lead(IV) chloride (PbCl₄) (space group I4̄2m) (under 3 GPa) was studied in HSE06+D3, where its a equals 5.056 Å, its lattice parameter c equals 10.43 Å, its density ρ equals 4.348 g cm⁻³, its mean nearest-neighbour distance equals 2.365 Å, its minimum first-shell coordination distance d_min of Cl equals 2.365 Å and its largest Cl–ligand distance in the first coordination shell equals 2.365 Å.
tin mercury selenide (SnHg₄Se₅) (space group I4̄) was studied in HSE06 hybrid DFT, where its density ρ equals 7.030 g cm⁻³, its mean nearest-neighbour distance equals 2.698 Å, its a equals 9.917 Å, its lattice parameter c equals 6.321 Å and its average distance from the Hg site to its 4 nearest neighbors equals 2.687 Å.
Within DFT (PBEsol), magnesium cobalt germanide (MgCoGe) (space group P4/nmm) ((001) biaxial strain, ε = +1.5%) is found to have a density of states within about 0.2 eV of the Fermi energy of 0.701 states/eV per atom, a strain energy of 3.635 meV atom⁻¹ and a mean in-plane stress σ∥ (positive = tensile) of 2.331 GPa.
Within ωB97X, AgAlSe2 (space group P-4m2) is found to have a cell volume per atom of 25 Å³ per atom. Experimentally, AgAlSe2 (I-42d) has a volume of 23.83 Å³/atom (diffraction).
intermetallic La₂CuZn (space group R3m) was studied in rVV10, where its formation energy equals -0.2 eV per atom.
CaSrSbI (space group R3m) was studied in PET-OMAD-S (machine-learned potential), where its G_Hill equals 14.38 GPa, its Hill-averaged Young's modulus equals 36.03 GPa, its second-order elastic constant C11 equals 48.29 GPa, its second-order elastic constant C12 equals 16.02 GPa, its second-order elastic constant C13 equals 14.42 GPa and its second-order elastic constant C33 equals 35.16 GPa.
Within r2SCAN+SOC, strontium phosphide (SrP) (space group C2/m) is found to have a formation energy of -1.0 eV per atom.
Within PET-OMat-S+D3(BJ) (machine-learned potential), lanthanum yttrium oxide (LaYO₄) (space group Cm) is found to have a compression modulus of 135 GPa.
In₂AsAlSb₄ (space group Pm) was studied in PET-MAD-S 1.6 (machine-learned potential), where its lowest ω_opt(Γ) (< 0 if imaginary) equals 29.72 cm⁻¹.
Sr2CaO2ClBr (space group I4mm) was studied in HSE06 hybrid DFT, where its calculated minimum direct energy gap equals 4.649 eV.
Within vdW-DF-cx, calcium zirconium tin nitride (Ca₂ZrSnN₄) (space group P2/m) is found to have a G_Hill of 111.1 GPa, a Hill-averaged Young's modulus of 271.1 GPa, an isotropic Poisson ratio (VRH) of 0.220, a polycrystalline longitudinal elastic wave velocity vl of 7.515 km/s and a speed of sound (shear waves, polycrystal) of 4.504 km/s.
intermetallic CoCu₂In₂ (space group P3m1) was studied in HSE12s (remark: doubtful), where its net magnetic moment μ equals 0.4 Bohr magnetons per atom.